First-principles data

## CaAlInO$_{4}$ (#11)
MACE-MPA-0 (machine-learned potential) results
volume: 12.8 Å³ per atom

## WCoPt (#44), -2% [010] uniaxial strain
r2SCAN meta-GGA results
volume: 13.6 Å³ per atom

## TiPd$_{3}$Si$_{8}$ (#221)
AM05 results
volume: 16.1 Å³ per atom

## AuSn (#166)
DFT (PBEsol) results
volume: 22.3 Å³ per atom
measured: AuSn (P63/mmc): volume = 22.35 Å³/atom (diffraction)